antifluorite Mg2Ge (Fm-3m)
functional: HSE06
calculated electronic band gap: 0.5 eV
measured: band gap = 0.55 eV (cubic)

SiTe (Cmc21), (010) surface
functional: r2SCAN
remark: on (010), nearest to Te
CH<sub>4</sub> dissociation barrier starting from the gas-phase molecule at the r2SCAN level: 3.682 eV
TS energy for CH<sub>4</sub> bond scission calculated with the r2SCAN meta-GGA: 3.68 eV

ZrOsAs (F-43m, cubic)
functional: r2SCAN
calculated electronic band gap: 0.0 eV
measured: ZrOsAs (phase not stated): band gap = 0 eV (a metal, no gap)

MgO (Fm-3m)
functional: r2SCAN
volume: 9 Å3/atom
measured: volume = 9.34 Å³/atom (300 K, diffraction)

Ti<sub>2</sub>Pt<sub>3</sub> (0 1 0) surface (Cmcm, orthorhombic)
functional: r2SCAN
work function: 4.6 eV

ZrCuGe<sub>2</sub> (1 0 2) surface (P4/nmm, tetragonal)
functional: r2SCAN
surface formation energy: 1.5 J m-2

Mg<sub>7</sub>Zn<sub>56</sub>SnO<sub>64</sub> (Cm, monoclinic)
functional: r2SCAN
D<sub>calc</sub>: 5.42 g/cc
formation energy with respect to competing phases: 22 meV per atom
cohesive energy: 3.94 eV per atom

Hf<sub>5</sub>TiN<sub>5</sub> (0 1 0) surface (C2/m, monoclinic)
functional: RPBE
hydrogen adsorption energy calculated with the RPBE functional: -0.44 eV
OH adsorption energy (RPBE): -1.588 eV
RPBE adsorption energy of H relative to that of OH: 1.15 eV

Hf<sub>2</sub>Pd<sub>2</sub>In (2 1 1) surface (P4/mbm, tetragonal)
functional: r2SCAN
surface formation energy: 1.7 J m-2

Sr6TaO8 (Fm-3m)
functional: r2SCAN
volume: 18 Å3/atom

Tl2WO4 (P-3m1)
functional: HSE06
calculated electronic band gap: 4.4 eV

YTa2N4 (Cmcm)
functional: r2SCAN
magnetization M: 0.0 μB/atom

wurtzite CdTe (P63mc), Si on Te's site
functional: r2SCAN+rVV10, against HSE06's band edges
E<sub>C</sub> − E<sub>D</sub>: 1.30 eV
acceptor ionization energy: 0.60 eV
deepest defect level measured from the nearest band edge: 0.60 eV

ordered Ga<sub>0.75</sub>Al<sub>0.25</sub>N (Pm, monoclinic), start: r²SCAN
functional: G₀W₀@r2SCAN
min. E<sub>g</sub>^dir (G0W0, r2SCAN start): 4.12 eV
E<sub>g</sub>,dir − E<sub>g</sub> (G0W0 on r2SCAN): 0.00 eV
measured: Ga0.75Al0.25N (alloy, P63mc): band gap = 3.95 eV (film, 106 nm, 300 K, spectroscopic ellipsometry)

PbGeS<sub>2</sub> (P2<sub>1</sub>/m, monoclinic)
functional: G₀W₀@r2SCAN
calculated G₀W₀ gap: 1.67 eV

Cu<sub>16</sub>ZnFe<sub>7</sub>Sn<sub>8</sub>Se<sub>32</sub> (I-42m, tetragonal)
functional: r2SCAN
heat of formation: -0.4 eV per atom

Sr<sub>5</sub>Au<sub>2</sub>O<sub>8</sub> (I4/mmm, tetragonal)
functional: r2SCAN+rVV10
volume: 15 Å3/atom
measured: Sr5Au2O8 (F222): volume = 14.97 Å³/atom (diffraction)

LaCuS<sub>2</sub> (P2<sub>1</sub>/c, monoclinic)
functional: the study of doping limits (r2SCAN, against HSE06's band edges)
E<sub>pin</sub>(p-type) − E<sub>VBM</sub>: 0.15 eV
n-type pinning energy below the CBM: 1.096 eV

Ni<sub>19</sub>Ge<sub>12</sub> (C2, monoclinic)
functional: r2SCAN
D<sub>calc</sub>: 8.63 g/cc
formation energy with respect to competing phases: 1 meV per atom
cohesive energy: 4.62 eV per atom
electronic DOS g(E<sub>F</sub>): 0.57 per eV per atom

MgMnTi2O6 (R3), (11-20) surface
functional: HSE06, as a correction to r2SCAN+U+rVV10
remark: a learned potential puts a cut that couldn't be used 0.30 J/m² lower
HSE06 ionisation potential (IP): 6.73 eV
hybrid-functional (HSE06) electron affinity at the most stable facet: 3.21 eV

SrMn<sub>4</sub>O<sub>8</sub> (P2<sub>1</sub>/c, monoclinic)
functional: r2SCAN
compression modulus: 89 GPa

MnCo<sub>4</sub>Ge<sub>6</sub> (I-42m, tetragonal)
functional: r2SCAN
heat of formation: -0.1 eV per atom

CaPd4Ge2 (P42/mnm), (100) surface
functional: r2SCAN
surface formation energy: 1.3 J m-2

MoCoP (1 1 2) surface (Pnma, orthorhombic)
functional: r2SCAN
work function: 4.6 eV